PET-OMat-S (machine-learned potential) predicts that a neutral Ga vacancy in GaAlNAs (P3m1) (36-atom cell, from the pure elements) has a defect formation energy of -0.07 eV. LDA gives As at the C position (As_C) (site 3 of 5) in SnSi4C5 (R3m) (1/20 substitution) a lattice constant a of 3.200 Å, a lattice constant c of 39.36 Å, a mean distance from the doped site to its 3 nearest neighbours of 2.259 Å and a change in volume per atom of 3.528 %. LDA predicts that the (11-20) surface of ZrSiC2 (R3m) (6.6 Å film) has an ionization energy of 3.84 eV. HSE gives wolframite nickel tungsten oxide(001) (7.4-Å-thick slab) a largest spin moment on one atom of 1.726 μB. GGA-PBEsol predicts that a neutral N vacancy (V_N) (site 4 of 4) in tritin tetranitride (Sn3N4) (P31c) (28-atom simulation cell, Sn-rich chemical potentials) has a defect formation energy of 1.51 eV. GGA-PBEsol predicts that MoVW2Si8 (P-1) has a volume of 13.2 Å³/atom. LDA predicts that Ta2NbCN2 (Amm2) has a density of states within about 0.4 eV of the Fermi level of 0.235 states/eV per atom. optB86b-vdW+U gives Fe2SbAsS2(010) (Pc) (17.4-Å-thick slab) (remark: doubtful: it includes the strain energy of another functional's geometry) a surface energy of 1.11 J/m2. GW (G₀W₀@PBE) gives fluorite cadmium difluoride a computed band gap of 5.45 eV. When CdF2 (Fm-3m) is measured, the band gap is 7.8 eV (an indirect gap, at an unstated temperature). GGA-PBE gives a neutral Si vacancy (V_Si) (site 1 of 3) in Ge5Si3 (P3m1) (32-atom simulation cell, Ge-rich chemical potentials) a defect formation energy of 2.24 eV. HSE gives rock-salt strontium monoselenide (Fm-3m) a computed band gap of 3.03 eV. As measured, SrSe (Fm-3m) has an optical gap of 3.73 eV (NaCl type, 300 K, absorption edge). GGA-PBEsol predicts that L12 FeNi3(111) (Pm-3m) (4.0-Å-thick slab) (remark: doubtful) has a density of states within about 0.2 eV of the Fermi level of 1.126 states/eV per atom and a spin polarisation near the Fermi level of -74.09 %. GGA-PBE gives NiCoGeSi(010) (Pmc2_1) (17.3-Å-thick slab) a density of states within about 0.2 eV of the Fermi level of 0.373 states/eV per atom. GGA-PBEsol predicts that EuCo2As2 (I4/mmm) has a volume of 16.0 Å³/atom. LDA gives Ni substituting for Li in LiHg3 (P63/mmc) (1 in 6) a density of states within about 0.4 eV of the Fermi level of 0.311 states/eV per atom. LDA (VWN) gives Mo2S3Se (C2/m) a computed band gap of 0.62 eV. As measured, Mo2S3Se (alloy, P63/mmc) has an optical gap of 1.79 eV (1 layer, photoluminescence). GGA-PBEsol gives a neutral O vacancy (V_O) (5-fold site) in yttrium monoaluminate (YAlO3) (Imma) (40-site supercell) a mean outward shift of the defect site's first shell of neighbours of -0.006 Å and a largest shift of a host atom of 0.043 Å. PET-OMat-S (machine-learned potential) gives NiCo5P3 (Amm2) a shear modulus (Hill average) of 73.86 GPa, a Young's modulus (Hill average) of 198.2 GPa, a highest zone-centre vibration of the computed cell of 440.4 cm⁻¹, an energy of mixing from Ni2P and Co2P in the P-62m structure of 0.922 meV/atom, a Poisson's ratio (Hill average) of 0.341 and a longitudinal speed of sound in a polycrystal of 6.326 km/s. GGA-PBEsol gives LiGaS2 (Pmn21) an energy of formation of -0.94 eV/atom. GGA-PBEsol gives a neutral Ge vacancy (V_Ge) (next to 1 Ge and 3 Si) in SiGe (R3m) (32-atom supercell under +2.4% (0001) biaxial strain ({111} of the parent cubic lattice)) a mean outward shift of the defect site's first shell of neighbours of -0.144 Å and a largest shift of a host atom of 0.231 Å. r²SCAN predicts that the (001) surface of BaCeO3 (Pnma) (6.2 Å film) has a surface energy of 0.92 J/m2. GGA-PBEsol predicts that PbHgS2 (P4/mmm) (remark: doubtful) has an energy of mixing from PbS and HgS in the Fm-3m structure of 32.70 meV/atom. r²SCAN gives CoNiSi2 (Pmm2) a density of states within about 0.2 eV of the Fermi level of 0.243 states/eV per atom, a mean Fermi velocity of 5.193 10⁵ m/s, a spin polarisation near the Fermi level of -30.11 % and a largest spin moment on one atom of 0.570 μB. RPBE predicts that Al2Cd (Immm) (remark: doubtful: it relaxed to a cell whose proportions differ from the given one's by over 8%) has an energy of formation of 0.14 eV/atom. GGA-PBEsol predicts that trimagnesium diphosphide (Mg3P2) (Pn-3m) has a lattice constant a of 5.982 Å, a density of 2.092 g/cm³, a mean distance to the nearest neighbour of 2.590 Å and a mean distance from P to its 6 nearest neighbours of 2.590 Å. As measured, it has a = 5.92 Å (diffraction). As measured, Mg3P2 (cubic, anti-Mn2O3 type, Ia-3) has a density of 2.06 g/cm³. r²SCAN+rVV10 predicts that GaMoAs (Fmm2) (+0.8% biaxial strain in the (110) plane) has a density of states within about 0.4 eV of the Fermi level of 0.229 states/eV per atom. HSE gives a neutral In vacancy (V_In) (4-fold site) in orthorhombic barium indium oxide (36-site supercell) a computed widest gap near the Fermi level of 1.361 eV, a computed gap between filled and empty levels of 0.073 eV, a net spin moment of the cell of 3 μB and a largest spin moment on one atom of 0.770 μB. In the lab, Ba2In2O5 (Ima2) shows an optical gap of 2.94 eV (at an unstated temperature, by diffuse reflectance spectroscopy, on a polycrystal). PET-MAD-S 1.6 (machine-learned potential) gives the (11-20) facet of distrontium nitride (Sr2N) (R-3m) (5.8-Å-thick slab) a surface energy of 0.68 J/m2. rev-vdW-DF2 gives a (110)-oriented film of Tc2NbTa (thickness ≈ 9 Å, Zr substituted for the outermost Ta) a work function of 4.63 eV. LDA gives rhombohedral elemental bismuth (R-3m) a volume of 34.0 Å³/atom. In experiments on Bi (R-3m), the volume is 35.07 Å³/atom (78 K, diffraction). GGA-PBEsol predicts that WTiSi4(110) (F222) (4.0-Å-thick slab) has a mean distance to the nearest neighbour of 2.547 Å, a distance between the film's outermost nuclei of 2.338 Å and a shortest distance between two atoms of 2.499 Å. optB88-vdW predicts that anti-CdCl2-type dicesium oxide(11-20) (R-3m) (8.2-Å-thick slab) (remark: doubtful: it includes the strain energy of another functional's geometry) has a surface energy of 0.35 J/m2.